DFT results

Formula	Space group	System	Functional	Remark	Calculated bandgap energy [eV]	measured
In2TeSe	R3m, No. 160	two-dimensional (2D) nanosheet, 2 layers	PBE0@PBE	-	1.93	-
Te8Se	C2	(100) surface, 14.8 Å film	DFT (LDA)	-	0.53	-
BN	Fmm2	-	rev-vdW-DF2	-	3.35	BN (h-BN, P63/mmc): band gap 6.1 eV
Co2Cu intermetallic	I4/mmm, No. 139	(110)-oriented surface, 7.2 Å film	DFT-PBE	-	0.00	-
Mg2CdZnO4 (magnesium cadmium zinc oxide)	R3m, No. 160	(11-20)-oriented surface, 7.8 Å film	PBE+D3(BJ)	-	1.34	-
lonsdaleite (C)	P63/mmc	(10-11) surface, 16.4 Å film, hydrogen-capped	DFT-r2SCAN	-	2.53	bulk C (phase not stated): band gap 5.4 eV
CaSr3 intermetallic	-	thin (111)-oriented layer, about 14 Å thick, with Y for the outermost Ca	RPBE	-	0.00	-
rhombohedral Bi2Se3	R-3m, No. 166	-	PBE+D3(BJ)	-	0.15	band gap 0.27 eV (tetradymite, 298 K)
Li2TaNbO6	Fm-3m	-	DFT-PBEsol	-	1.94	-
TeO2	P2_12_12_1, No. 19	-	DFT-PBE	-	2.80	TeO2 (P41212): optical gap 3.69 eV (from a Tauc plot for an indirect gap, at room temperature, by diffuse reflectance, on a powder)
Ge2BiSb3Te8	Cm, No. 8	-	rev-vdW-DF2	-	0.25	-
HfTiO4 (hafnium titanium oxide)	I4_1/a, No. 88	-	rev-vdW-DF2+U	-	3.53	HfTiO4 (orthorhombic, Pbcn): optical gap 3.42 eV (film, annealed, indirect allowed transition, XPS Hf:Ti 0.38:0.62, optical absorption)
GaAlO3 (gallium aluminum oxide)	Cm, No. 8	-	PBE+D3	-	3.13	GaAlO3 (alloy, R-3c): band gap 6.45 eV (film, XPS energy-loss onset)
AuSb2 (gold antimonide)	Pa-3, No. 205	(001)-oriented surface, 10.2 Å film	revPBE	-	0.00	bulk AuSb2 (Pa-3): band gap 0 eV (a metal, no gap)
TiW2	Fmmm	(100) surface, 6.3 Å film	DFT-PBEsol	-	0.00	-
SiGe	Pmma, No. 51	(001)-oriented surface, 16.5 Å film, hydrogen-capped	HSE06@PBE	-	1.37	Si0.5Ge0.5 (alloy, amorphous): optical gap 1.45 eV (film, hydrogenated a-Si,Ge:H, about 50 at.% Ge, glow discharge, Tauc plot)
Rb3Ge3BrCl2I6	Cm, No. 8	-	HSE06@PBE	-	0.93	-
BiYSSe2	R3m, No. 160	-	DFT (LDA)	-	1.06	-
AuIn2 intermetallic	Fm-3m, No. 225	-	WC	-	0.00	band gap 0 eV (a metal, no gap)
Al3PAs2	I-4m2	-	HSE06@PBE	-	2.09	-
InCd2SbS4Br2	Cm, No. 8	-	HSE06@PBE	-	1.97	-
ferroelectric NbLiO3	R3c, No. 161	-	HSE06@PBE	-	5.46	optical gap 3.78 eV
Sn2SeTe	C2/m, No. 12	-	HSE06@PBE	-	0.41	-
MgZn3O4	P3m1	(11-20) surface, 8.2 Å film	PBEsol+D3(BJ)	-	1.79	Mg0.25Zn0.75O (alloy, wurtzite, P63mc): band gap 3.8 eV (film, 300 K, optical absorption)
MoWS2Se2	Pm, No. 6	two-dimensional (2D) nanosheet, 1 layer	HSE06@PBE	-	2.13	MoWS2Se2 (alloy, P63/mmc): optical gap 1.74 eV (nanostructure, UV-Vis absorbance)
BiSeI	Pnma	(010) surface, 4.2 Å film	DFT-HSE06	-	2.62	bulk BiSeI (SbSI type, Pnma): band gap 1.32 eV
Hf3Se5S	-	two-dimensional (2D) nanosheet	HSE06@PBE	-	1.71	-
VWN2 (vanadium tungsten nitride)	Imm2, No. 44	(100)-oriented surface, 8.4 Å film	DFT-r2SCAN	-	0.00	-
B2AsSb	R3m, No. 160	(11-20)-oriented surface, 5.3 Å film	RPBE	-	0.00	-
SnGeO4	P-421m	(001) surface, 12.2 Å film	DFT-PBEsol	doubtful: the gap is so narrow that the bands may be crossed or inverted	0.10	-
HfSnS4 (hafnium tin sulfide)	C2/m, No. 12	two-dimensional (2D) nanosheet, 1 layer	DFT-PBEsol	-	0.25	-
YSc2N3	Immm	(001) surface, 9.8 Å film	HSEsol	-	0.99	-